Calculated properties

Tl2FeIrO6 (R-3) / r2SCAN+U / calculated band gap: 0.00 eV
3R-AgO2Sc / HSE / calculated band gap: 3.51 eV; vs measured: optical gap 3.8 eV (powder, diffuse reflectance)
rubidium magnesium cadmium antimonide (RbMg2Cd2Sb3) (No. 115) / r2SCAN+rVV10 / calculated band gap: 0.79 eV
Ge2Li4N6Yb3 (No. 12) / HSE / calculated band gap: 1.65 eV
CsCl-type BrK / r2SCAN+rVV10 / calculated band gap: 4.81 eV; vs measured: BrK (rock-salt, Fm-3m): band gap 7.5 eV (approximate)
As3ClMn5O12 (No. 176) / r2SCAN+U / calculated band gap: 2.54 eV
Cs2Cd2SnTe4 (C2/m) / HSE / calculated band gap: 1.48 eV
NaPO2F2 (P-1) / HSE / calculated band gap: 7.22 eV
CuAuI2 (Pm) / HSE / calculated band gap: 1.09 eV
orthorhombic C2Cl6 / HSE / calculated band gap: 6.05 eV
C11H13N5O4S (P-1) / HSE / calculated band gap: 3.96 eV
lithium manganese palladium oxide (Li3MnPdO6) (No. 5) / HSE / calculated band gap: 0.16 eV